[LDA] Pt3In in Pm-3m, on the lattice of Pt3Ag: average band velocity magnitude at EF = 4.162 10⁵ m/s, isotropic shear modulus μ (Hill approximation) = 96.50 GPa, Young's modulus (Voigt–Reuss–Hill average) = 261.8 GPa, elastic modulus C11 = 390.7 GPa, elastic modulus C12 = 260.9 GPa, elastic modulus C44 = 125.9 GPa
[r2SCAN] orthorhombic Ag3As (trisilver arsenide) in Pmm2, No. 25 (remark: doubtful): average band velocity magnitude at EF = 8.138 10⁵ m/s
[PBE+D3(BJ)] trigonal PtSe2 (platinum(IV) selenide) in P-3m1, No. 164, lattice parameters set to PtS2 values (remark: doubtful): average band velocity magnitude at EF = 5.039 10⁵ m/s
[r2SCAN] AuCu3-type Ga3Sc (remark: doubtful): average band velocity magnitude at EF = 7.110 10⁵ m/s
[PBE] rhombohedral ordered PTe0.5Se0.5 in R-3m, No. 166 (remark: doubtful): average band velocity magnitude at EF = 12.96 10⁵ m/s
[PBE] orthorhombic Ag3In in Cmmm, No. 65 (remark: doubtful): average band velocity magnitude at EF = 11.82 10⁵ m/s
[PBEsol] cubic AgSn3 in Pm-3m, No. 221, +4.5% shear deformation between [001] and [110]: average band velocity magnitude at EF = 7.993 10⁵ m/s
[RPBE] AgZn2Sn in F-43m: average band velocity magnitude at EF = 10.88 10⁵ m/s
[PBEsol] orthorhombic Se (elemental selenium) in Pmma, No. 51, -1.2% (100) biaxial strain (remark: doubtful): average band velocity magnitude at EF = 11.43 10⁵ m/s
[LAK] TiMoN2 in P4/mmm, on the lattice of TiNbN2 (remark: doubtful): average band velocity magnitude at EF = 5.040 10⁵ m/s
[PBEsol] L12 scandium trialuminide (remark: doubtful): average band velocity magnitude at EF = 7.421 10⁵ m/s
[LAK] trigonal BrCd2Sb in P3m1, No. 156, lattice parameters set to Cd2AsBr values (remark: doubtful): average band velocity magnitude at EF = 4.617 10⁵ m/s
[r2SCAN] L10 AuCu in P4/mmm, No. 123, +1% biaxial strain parallel to (001), zero out-of-plane strain (remark: doubtful): average band velocity magnitude at EF = 9.841 10⁵ m/s, strain energy per atom = 3.184 meV atom⁻¹
[LDA] rock-salt hafnium(III) nitride (remark: doubtful): average band velocity magnitude at EF = 10.78 10⁵ m/s
[PBEsol] rhombohedral Co3Ir in R-3m, No. 166: average band velocity magnitude at EF = 2.839 10⁵ m/s, DOS spin polarization near EF = -27.96 %, maximum site-projected spin moment = 1.709 μB, Drude ħω_p (rms average over x, y and z) = 6.472 eV, Drude ħω_p (ab-plane component) = 6.704 eV, bare c-axis plasma frequency ωp,c = 5.982 eV
[r2SCAN] trigonal Ag2CuSn in P3m1, No. 156, under an applied pressure of 5 GPa: average band velocity magnitude at EF = 9.823 10⁵ m/s
[AM05] trigonal CGeSnTi in P3m1, No. 156, lattice parameters set to GeSiCSn values: average band velocity magnitude at EF = 1.907 10⁵ m/s
[PBEsol] monoclinic Ga2HgSn in Cm, No. 8, lattice parameters set to HgPb2Sn values (remark: doubtful): average band velocity magnitude at EF = 6.363 10⁵ m/s
[PBE] InGaNSb in R3m (remark: doubtful): average band velocity magnitude at EF = 4.346 10⁵ m/s
[PBEsol] trigonal BaCOSi in P3m1, No. 156 (remark: doubtful): average band velocity magnitude at EF = 2.205 10⁵ m/s
[PBEsol] cubic CuIr in Pm-3m, No. 221: average band velocity magnitude at EF = 3.293 10⁵ m/s, DOS spin polarization near EF = -2.31 %, isotropic shear modulus μ (Hill approximation) = 60.55 GPa, Young's modulus (Voigt–Reuss–Hill average) = 169.0 GPa, relative energy E_rel vs. the CuPt-type polymorph = 205.6 meV atom⁻¹, Poisson's ratio from the Hill-averaged bulk and shear moduli = 0.396
[PBE] cubic AlLaLi2 in Fm-3m, No. 225 (remark: doubtful): average band velocity magnitude at EF = 3.615 10⁵ m/s
[AM05] hexagonal ordered MnSe0.5Te0.5 in P-6m2, No. 187, ε_[0001] = -2.4%, uniaxial: average band velocity magnitude at EF = 3.137 10⁵ m/s, maximum site-projected spin moment = 3.741 μB
[PBE+rVV10L] rock-salt argentous fluoride: average band velocity magnitude at EF = 2.053 10⁵ m/s
[PBE] rock-salt titanium(III) nitride in Fm-3m, No. 225: average band velocity magnitude at EF = 6.998 10⁵ m/s
[r2SCAN] FeCo2Si in Fm-3m: average band velocity magnitude at EF = 8.498 10⁵ m/s, maximum site-projected spin moment = 3.092 μB; vs experiment: ordered moment 2.6 μB (L2_1 full Heusler, for Fe, 300 K, XMCD at L2)
[PBEsol] trigonal Co2IN in P3m1, No. 156: average band velocity magnitude at EF = 1.884 10⁵ m/s, DOS spin polarization near EF = -12.33 %
[LDA] PtSe in P42/mmc: average band velocity magnitude at EF = 2.252 10⁵ m/s
[PBE] trigonal AuSbSn2 in P-3m1, No. 164 (remark: doubtful): average band velocity magnitude at EF = 9.676 10⁵ m/s
[LDA] rhombohedral AgGaOTe in R3m, No. 160 (remark: doubtful): average band velocity magnitude at EF = 6.522 10⁵ m/s
[PBEsol] hcp palladium in P63/mmc, No. 194 (remark: doubtful): average band velocity magnitude at EF = 2.319 10⁵ m/s
[LDA] orthorhombic BaSi (barium monosilicide) in Cmcm, No. 63, lattice parameters set to BaGe values (remark: doubtful): average band velocity magnitude at EF = 2.779 10⁵ m/s